Computed values

* Cd3SeTe2 (P3m1), (11-20) surface, 4.5 Å film: PW91 computed smallest direct gap 1.982 eV
* 2H-WSSe: r2SCAN+rVV10 computed smallest direct gap 1.760 eV [experiment: WSSe (alloy, P63/mmc): optical gap 1.77 eV (1 layer, micro-photoluminescence peak)]
* SnSb2Te4 (R-3m, #166): LDA (remark: doubtful: the gap is so narrow that the bands may be crossed or inverted) computed smallest direct gap 0.062 eV
* InAs, (110) film, about 9 Å thick: PBE+D3(BJ) computed smallest direct gap 0.872 eV
* cotunnite-type barium hydride: r2SCAN computed smallest direct gap 3.793 eV
* (110)-oriented SnZrS4 surface (Imma, #74), thickness t = 7.6 Å: PBEsol computed smallest direct gap 0.922 eV
* BaTeS2 (P-421m, #113): r2SCAN computed smallest direct gap 1.495 eV
* TiO2, (001) film, about 9 Å thick, with Se for the outermost O: PBEsol computed smallest direct gap 1.853 eV
* (100)-oriented layered perovskite TiLaKO4 surface, thickness t = 9.5 Å: HSE06 computed smallest direct gap 4.219 eV [experiment: bulk TiLaKO4 (P4/nmm): band gap 4.09 eV (powder)]
* (010)-oriented SnGeSb2Te5 surface (Cm, #8), thickness t = 12.4 Å: HSE06 computed smallest direct gap 0.910 eV
* SnSrO2 (P21/m, #11): PBEsol computed smallest direct gap 1.887 eV
* Al2InPAs2 (Imm2, #44): PBE computed smallest direct gap 1.135 eV
* (100)-oriented RuWO4 surface (P-421m, #113), thickness t = 7.1 Å: r2SCAN computed smallest direct gap 0.584 eV
* Pb2SeTe (R-3m, #166): HSE06@PBE computed smallest direct gap 0.960 eV [experiment: PbSe0.5Te0.5 (alloy, Fm-3m): band gap 0.3 eV (300 K, optical gap)]
* GaB2As3 (Imm2): PBE0@PBE computed smallest direct gap 2.198 eV
* BiSb3Se3Te3 (Cm, #8), free-standing 2D crystal, layer count 2: HSE06@PBE computed smallest direct gap 0.641 eV